Simulation summary

* KLi$_2$BN$_2$ (I4/mmm): r2SCAN volume 11.8 Å³/atom
* ScHf$_3$Si$_4$ (Pm): r2SCAN+rVV10 calculated band gap 0.00 eV
* AuCl (Cmme): optB86b-vdW formation energy -0.27 eV/atom [measured: AuCl (I41/amd): formation enthalpy -35 kJ/mol (298 K, thermochemical tables)]
* TlScS2 (P63/mmc): r2SCAN volume 23.2 Å³/atom